Simulation summary

ordered ZnS0.5Te0.5 [P-4m2] was studied in r2SCAN-L, where its formation energy from the elements equals -0.68 eV/atom. IrPTe [P213] was studied in r2SCAN0, where its calculated band-gap energy equals 2.37 eV. Within r2SCAN meta-GGA, barium titanium sulfide (Ba3Ti2S7) [I4/mmm] (2 GPa) is found to have a volume of 23.6 Å³/atom. scandium zirconium magnesium nitride (ScZr2MgN) [P4/mmm] (lattice parameters set to ScZr2ZnN values) was studied in SG4, where its lowest zone-center optical phonon frequency (negative if imaginary) equals 190.6 cm⁻¹. tantalum selenide (Ta3Se2) [I4/mmm] was studied in r2SCAN+rVV10, where its volume equals 19.3 Å³/atom. Within HSE06 hybrid DFT, intermetallic FePdNi4 [F-43m] is found to have a calculated band-gap energy of 0.00 eV. magnesium titanium boride (MgTi2B6) [P6/mmm] (lattice parameters set to MgSc2B6 values) was studied in MS-B86bl, where its calculated band-gap energy equals 0.00 eV. Within Stillinger-Weber (force field), ordered Cd0.25Zn0.75Se0.5Te0.5 [R3m] is found to have a second-order elastic constant C44 of 26.46 GPa, an isotropic Poisson ratio (VRH) of 0.312, a longitudinal sound speed in the polycrystalline material of 4.286 km s⁻¹, a polycrystalline transverse sound velocity of 2.239 km s⁻¹ and a Debye characteristic temperature from elastic data of 249.6 K. Ta2Si3C5 [P3m1] was studied in SevenNet-l3i5 (machine-learned potential), where its volume equals 11.9 Å³/atom. Within DFT (PBEsol), calcium aluminum fluoride (Ca2AlF8) [C2/m] is found to have a lowest zone-center optical phonon frequency (negative if imaginary) of 99.87 cm⁻¹. Na5H3F2 [C2/m] was studied in HSE06 hybrid DFT, where its electron effective mass equals 0.69 mₑ. BaAl2O4 [C2] (-3.6% uniaxial strain along [001]) was studied in DFT (PBEsol), where its E_strain equals 6.410 meV/atom and its stress along the uniaxial loading direction (positive for tension) equals -3.745 GPa. CaNi2InZn2 [P-3m1] was studied in vdW-DF2, where its incompressibility equals 53 GPa. barium lanthanum bismuth oxide (Ba2LaBiO6) [C2/m] (-4.5% uniaxial deformation along [010], cell otherwise fixed) was studied in HSE12, where its calculated direct band gap equals 4.763 eV, its E_strain equals 21.75 meV/atom and its stress along the uniaxial loading direction (positive for tension) equals -9.595 GPa. In the lab, unstrained Ba2LaBiO6 (monoclinic double perovskite, C2/m) shows an optical gap of 1.77 eV (powder, diffuse reflectance). ordered Ge0.5Sn0.5S [Amm2] was studied in r2SCAN+rVV10, where its electron effective mass equals 0.20 mₑ. ordered Sn2.5Ge0.5Si2C [Cm] (under biaxial strain of -2% in the (001) plane) was studied in r2SCAN meta-GGA, where its volume equals 21.1 Å³/atom. Within rVV10, Hf3AuAl3Si2 [P-62m] is found to have a calculated band-gap energy of 0.00 eV. Within DFT (PBEsol), MgPd2Cu [P4/mmm] is found to have a volume of 14.0 Å³/atom. Within r2SCAN meta-GGA, CdTlP3O6 [R3] is found to have a lowest zone-center optical phonon frequency (negative if imaginary) of 55.27 cm⁻¹, an average electronic part of the relative permittivity of 3.469, an orientationally averaged refractive index in the long-wavelength limit of 1.862 and a linear birefringence (e-ray index minus o-ray index) of 0.014. arsenic(III) selenide [C2/m] (ε_[100] = -1.5%, uniaxial) was studied in HSE06+D3(BJ), where its volume equals 22.0 Å³/atom. Experimentally, unstrained As2Se3 (C2/m) has a volume of 23.13 Å³/atom (diffraction). BaCaSi4 [C2221] was studied in HSE06 hybrid DFT, where its formation energy from the elements equals -0.35 eV/atom. NbMo2In9 [Fmmm] was studied in HSE12s, where its DOS within ~0.4 eV of EF equals 0.187 states/eV per atom, its spin polarisation in the vicinity of the Fermi level equals 12.72 %, its max. atomic spin moment ms equals 1.440 μ_B and its energy relative to the composition-weighted average of MoIn3 and NbIn3 in their I4/mmm forms equals 4.832 meV/atom. Within r2SCAN meta-GGA, Cd3Au3Ag2 [C2/m] (remark: doubtful: two programs disagree under PBEsol) is found to have an energy relative to the composition-weighted average of Au3Ag and Cd3Ag in their Cmmm forms of -129.2 meV/atom. barium strontium antimonide (Ba2SrSb2) [P-3m1] was studied in PET-MAD-S 1.6 (machine-learned potential), where its lowest zone-center optical phonon frequency (negative if imaginary) equals 61.75 cm⁻¹. intermetallic BaAgAuGa2 [Imm2] was studied in r2SCAN meta-GGA, where its electron-phonon coupling constant λ equals 0.496 and its electronic mean free path at T = 300 K equals 7.059 nm. Within PET-MAD-S 1.6 (machine-learned potential), TaNb3Ni2 [Amm2] (-2.4% biaxial strain in the (100) plane) (remark: without LO-TO splitting) is found to have an ω_max(Γ) of 267 cm⁻¹. Within DFT (PBEsol), intermetallic Ti6PtAl [Pm-3] is found to have an incompressibility of 141 GPa. Within DFT (PBEsol), ordered SrTe0.2S0.6Se0.2 [Cm] is found to have an average distance between S and its 6 nearest neighbours of 3.030 Å and an average distance between Te and its 6 nearest neighbours of 3.198 Å. zirconium monosulfide [P4/nmm] (under biaxial strain of -0.8% in the (110) plane) was studied in r2SCAN meta-GGA, where its cell parameter a equals 3.591 Å, its c lattice constant equals 5.510 Å, its crystal density equals 5.764 g cm⁻³, its average nearest-neighbor distance equals 2.600 Å, its minimum first-shell distance around Zr equals 2.600 Å and its largest Zr–ligand distance in the first coordination shell equals 2.833 Å. Experiment gives unstrained ZrS (tetragonal, P4/nmm) a = 3.55, c = 6.31 Å. TiZrTa2N4 [Pmm2] was studied in AM05, where its volume equals 10.5 Å³/atom. LiNbO3-type MgTiO3 [R3c] (-1.5% uniaxial strain along [0001]) was studied in DFT-LDA, where its calculated band-gap energy equals 3.37 eV. In experiments on unstrained MgTiO3 (R-3), the band gap is 3.7 eV (298 K). Within OFR2, intermetallic YMgAl [P-62m] is found to have a DOS within ~0.2 eV of EF of 0.565 states/eV per atom.